DFT results

With r2SCANh, we obtain for rhombohedral NaNbMoO₆ in R3 a volume of 13 Å³ per atom. Calculations on TlGaNH in P3m1 with HSE06+D3 yield a magnetic moment of 0.0 μB per atom. Calculations on KBF4 in I-42m with r²SCAN yield a formation energy of -3.2 eV per atom. Experimentally, KBF4 (Pnma) has a formation enthalpy of -1884 kJ/mol (298 K, Kubaschewski's thermochemical tables). With a learned potential, harmonic, on a structure that the potential relaxed and DFT didn't, we obtain for monoclinic HfTiH₃ in P2/m (element: H) a lowest optical phonon at Γ (negative if imaginary) by a learned potential of 92 cm⁻¹, a highest phonon at Γ without the LO shift by a learned potential of 1436 cm⁻¹, a lowest phonon among the waves that double the cell (negative if imaginary) by a learned potential of 45 cm⁻¹ and a top of the phonon spectrum by a learned potential of 1445 cm⁻¹.